DFT results

Crystal & Symmetry & Case & Method & Remark & Result & expt. \\
\hline
CsNa2VO4 & I-42m, no. 121 & - & PET-MAD-S 1.6 (machine-learned potential) & - & V/N 16.6 Å³/atom & - \\
BaAl4 & I4/mmm, no. 139 & +1.5% biaxial strain in the (001) plane & vdW-DF-C09 & without LO-TO splitting & highest Γ-point phonon frequency 344 1/cm & - \\
SrLi2Pt & Cmcm, no. 63 & - & r2SCAN meta-GGA & - & V/N 22.7 Å³/atom & - \\
MnNi6In & P4/mmm, no. 123 & - & AM05+SOC & - & average DOS within approximately ±0.2 eV of the Fermi level 1.059 states/eV per atom; highest spin moment of any atom 3.030 Bohr magnetons; largest single-atom μ_orb (magnitude) 0.018 Bohr magnetons & - \\
ordered InP0.5As0.5 & R-3m, no. 166 & - & r2SCAN meta-GGA & - & formation energy -0.23 eV per atom & - \\
Nb8Al & C2/m, no. 12 & - & TM & - & average DOS within approximately ±0.2 eV of the Fermi level 1.042 states/eV per atom & - \\
ordered ZnTe0.25S0.25Se0.5 & Cm, no. 8 & - & Stillinger-Weber (force field) & - & bulk modulus K 79 GPa & - \\
SrCaFeH6 & F-43m, no. 216 & - & DFT-LDA & doubtful & orientationally averaged effective hole mass (harmonic average) 8.927 mₑ & - \\
Hf2Al2NbN5 & R-3m, no. 166 & - & TM & doubtful: it includes the strain energy of another functional's geometry & formation energy -1.41 eV per atom & - \\
Mg2Zn3Se4Te & Imm2 & - & DFT-LDA & - & conduction-band effective mass 0.12 mₑ & - \\
V2Pd3Pt3 & Pmmm, no. 47 & on the lattice of Nb2Pd3Pt3 & r2SCAN meta-GGA & - & average nearest-neighbor distance 2.774 Å; average distance from the V site to its 12 nearest neighbors 2.796 Å & - \\
CaLaAuGa & F-43m & - & DFT (PBEsol) & - & formation energy -0.65 eV per atom & - \\
CaCdPH & P63mc, no. 186 & -1% biaxial strain in the (0001) plane & r²SCAN-L & - & calculated minimum vertical band gap 2.056 eV & - \\
CaSb & P63/mmc, no. 194 & +3% biaxial strain in the (0001) plane & PET-OMat-S (machine-learned potential) & - & V/N 33.7 Å³/atom & - \\
YGe3 & Cmcm, no. 63 & +2% biaxial strain in the (100) plane & r²SCAN+D3(BJ)-ATM & - & average DOS within approximately ±0.2 eV of the Fermi level 0.298 states/eV per atom; strain energy 8.306 meV atom⁻¹; mean in-plane normal stress in the tension-positive convention 3.192 GPa & - \\
K2RuI6 & Fm-3m & - & DFT (PBEsol) & - & formation energy -0.85 eV per atom & - \\
Ba5CuZn4 & P4/mmm, no. 123 & - & r2SCAN meta-GGA & - & bulk modulus K 23 GPa & - \\
NbMoN2 & Pmma & - & MACE-MPA-0 (machine-learned potential) & - & formation energy -0.66 eV per atom & - \\
Fe2Ni & Immm, no. 71 & - & MACE-MPA-0 (machine-learned potential) & - & bulk modulus K 145 GPa & Fe2Ni (alloy, Fm-3m): bulk modulus = 101.6 GPa (298 K, adiabatic) \\
N2O & Pnma & at 4 GPa & rev-vdW-DF2 & - & V/N 11.9 Å³/atom & - \\
Ag2Cu7Sn3 & P3m1 & - & r2SCAN meta-GGA & doubtful: it includes the strain energy of another functional's geometry & formation energy 0.15 eV per atom & - \\
MnFe2PtNi4 & P4/mmm, no. 123 & - & DFT-LDA & - & lowest optical-branch frequency at the BZ center (negative for an imaginary mode) 126.4 1/cm & - \\
VRh2Ga & I4/mmm, no. 139 & - & MACE-MPA-0 (machine-learned potential) & - & single-crystal elastic constant C44 82.88 GPa; Voigt-Reuss-Hill Poisson ratio ν_VRH 0.323; speed of sound (longitudinal, polycrystalline) 5.569 km s⁻¹; polycrystalline shear wave velocity 2.846 km s⁻¹; Debye temperature from elastic wave velocities 395.6 K & - \\
YRu3B2 & P6/mmm, no. 191 & on the lattice of URu3B2 & DFT (PBEsol) & - & average nearest-neighbor distance 2.284 Å; average distance from the Y site to its 20 nearest neighbors 3.094 Å & - \\